DFT results

K2NaAlF6 [Fm-3m] by DFT (PBEsol) (remark: doubtful) -> hole mass (harmonic mean over directions) 3.548 m_e
LiGaZr2O6 [P4/mmm] by DFT (PBE) -> formation energy -2.15 eV/atom
Sr2RuFeO6 [P4/mmm], uniaxial strain ε = +1.5% along [110] by DFT (PBEsol) -> net magnetic moment 0.48 μB/atom
Mg2CdIn2SiO8 [Cm] by r2SCAN meta-GGA -> calculated smallest direct gap 1.999 eV
HfZr [P-6m2], -3% (0001) biaxial strain by PET-OMAD-S (machine-learned potential) (remark: without LO-TO splitting) -> highest zone-center phonon frequency 129 cm-1
AuAg3 [Cmmm], strained +3.6% in shear between [010] and [100] by DFT (PBE) -> density of states within about 0.2 eV of the Fermi level 0.292 states/eV per atom, energy relative to the unstrained cell 2.413 meV/atom, shear stress 1.377 GPa
InGaSSe [R3m] by DFT-LDA -> formation energy -0.58 eV/atom
Mo4SSe7 [Cm], (100) biaxial strain, ε∥ = +2.4%, ε⊥ = 0 by DFT-LDA -> mean electron effective mass 0.72 m_e
B2S2Te [I41md] by DFT (PBE) -> volume 17.1 Å³/atom
CsRbZrCl6 [F-43m] by DFT (PBE) -> bulk modulus 9 GPa
Si3GeSSe7, sheet by PW91 -> calculated band gap 0.00 eV
CdNiTe2 [R-3m] by DFT (PBEsol) -> formation energy -0.16 eV/atom
LiNbO3-type MnSnO3, -3% (0001) biaxial strain by rigid-ion Morse (force field) -> energy relative to the unstrained cell 19.89 meV/atom, mean in-plane stress, positive in tension -9.225 GPa
CdSn3Cu2O6 [P4mm] by rev-vdW-DF2 -> net magnetic moment 0.02 μB/atom
TiWCoAl5 [P4/mmm] by EAM (force field) (remark: without LO-TO splitting) -> highest zone-center phonon frequency 301 cm-1
KAg2BN2 [I4/mmm] by r2SCAN meta-GGA -> volume 15.1 Å³/atom
Na2Si2O5 [P4/mmm], -1% biaxial strain in the (100) plane by HSEsol -> calculated band gap 2.83 eV
LaB6 [Pm-3m] by BLYP -> density of states within about 0.2 eV of the Fermi level 0.148 states/eV per atom, shear modulus (Hill average) 125.4 GPa, Young's modulus (Hill average) 300.2 GPa, elastic constant C11 445.1 GPa, elastic constant C12 24.84 GPa, elastic constant C44 87.60 GPa; vs observed: Young's modulus 479 GPa (298 K), C11 453.3 GPa (single crystal, 300 K, sound velocity), C12 18 GPa (single crystal, 200 K, ultrasonic), C44 90.1 GPa (single crystal, 300 K, sound velocity)
CoRuCuAl [I-4m2] by DFT-LDA -> density of states within about 0.2 eV of the Fermi level 1.089 states/eV per atom, mean Fermi velocity 2.064 10⁵ m/s, spin polarisation near the Fermi level -25.40 %, largest spin moment on one atom 0.984 μB
NbW2ReS8 [Pmm2] by GFN1-xTB (tight binding) (remark: doubtful: it relaxed to a cell whose proportions differ from the given one's by over 8%) -> calculated smallest direct gap 0.902 eV
SnSi5C6 [P3m1], under an applied pressure of 10 GPa by HSE06@PBE -> calculated smallest direct gap 3.493 eV
PdCoNi2 [P-6m2] by TPSS (remark: doubtful: it includes the strain energy of another functional's geometry) -> formation energy 0.08 eV/atom
BaAlBO3F2 [P-62c], -1.5% uniaxial strain along [0001] by HSE06@PBE -> calculated band gap 8.40 eV; vs observed: unstrained BaAlBO3F2 (P-62c): optical gap 7.52 eV (UV absorption edge)
HgBe2S3 [P63mc] by MACE-MPA-0 (machine-learned potential) -> formation energy -0.62 eV/atom